| crystal | space group | system | theory | remark | result | measured |
|---|---|---|---|---|---|---|
| Mo | Im-3m | (111) surface, 4.5 Å film | DFT-r2SCAN | - | work function 3.90 eV | work function 4.3 eV (single crystal, (111) face, thermionic emission) |
| titanium monosilicide (TiSi) | - | (100)-oriented film, approximately 7 Å thick | r2SCAN+rVV10 | - | density of states within about 0.2 eV of the Fermi level 0.594 states/eV per atom | - |
| Ag3Cu3Sn2 | Pm, no. 6 | - | DFT-r2SCAN | - | formation energy 0.08 eV per atom | - |
| GeAlAsSe | P4/mmm, no. 123 | (110) surface, 5.5 Å slab | rVV10 | - | work function 4.53 eV | - |
| MgZnAl4O8 | F-43m, no. 216 | - | MACE-MPA-0 (machine-learned potential) | - | shear modulus (Hill average) 98.85 GPa; Young's modulus (Hill average) 253.1 GPa; highest zone-centre vibration of the computed cell 726.6 cm⁻¹; energy of mixing from ZnAl2O4 and MgAl2O4 in the Fd-3m structure -3.491 meV/atom; Poisson's ratio (Hill average) 0.280; longitudinal speed of sound in a polycrystal 9.033 km/s | - |
| Bi2TiMoO8 | C2, no. 5 | neutral vacant Bi site (VBi) (site 2 of 2), simulation box of 24 atoms | DFT-PBE | - | mean outward shift of the defect site's first shell of neighbours 0.265 Å; largest shift of a host atom 0.665 Å | - |
| ZrNbMo2S8 | P3m1, no. 156 | In-for-Mo substitution (InMo) (site 2 of 2), sublattice concentration 1/6 | MACE-MPA-0 (machine-learned potential) | doubtful: it includes the strain energy of another functional's geometry | substitution energy 3.34 eV | - |
| lithium gallium disulfide (LiGaS2) | R3m, no. 160 | (11-20) surface, 3.6 Å slab | DFT-PBE | - | theoretical smallest direct gap 3.257 eV | bulk LiGaS2 (orthorhombic Pna21): band gap 4.15 eV (single crystal, optical absorption) |
| InAl2SbAs2 | Imm2 | (100) surface, 10.5 Å film | PBEsol+D3(BJ) | - | theoretical band gap 0.56 eV | - |
| Ta2NbCo3Ge2Si | Amm2, no. 38 | - | SevenNet-l3i5 (machine-learned potential) | - | formation energy -0.48 eV per atom | - |
| rhombohedral cadmium metastannate | - | (11-20) surface, 11.0 Å slab | PBE0 | - | theoretical band gap 3.30 eV | bulk CdSnO3 (ilmenite, R-3): band gap 3.07 eV |
| Sn | - | (110) film, about 12 Å thick, with In for the outermost Sn | DFT-PBEsol | - | mean distance to the nearest neighbour 2.988 Å; height between the outermost atoms 10.26 Å; distance from a replaced site to the nearest atom of the rest of the film 3.016 Å | - |
| scandium orthoaluminate (ScAlO3) | R3c, no. 161 | neutral vacant Al site (VAl), simulation box of 40 atoms | DFT-r2SCAN | - | net spin moment of the cell 3 μB; largest spin moment on one atom 0.511 μB | - |
| ZnSc2S4 | Fd-3m | - | PBE0 | - | theoretical band gap 2.25 eV | band gap 2.1 eV (powder, 300 K, optical) |
| Heusler FeCo2In | - | (110) surface, 4.2 Å slab | DFT-PBEsol | - | surface energy 1.75 J/m² | - |
| CoNiB2 | Amm2, no. 38 | (110) surface, 4.1 Å slab | DFT-PBE | - | ionization energy 5.31 eV | - |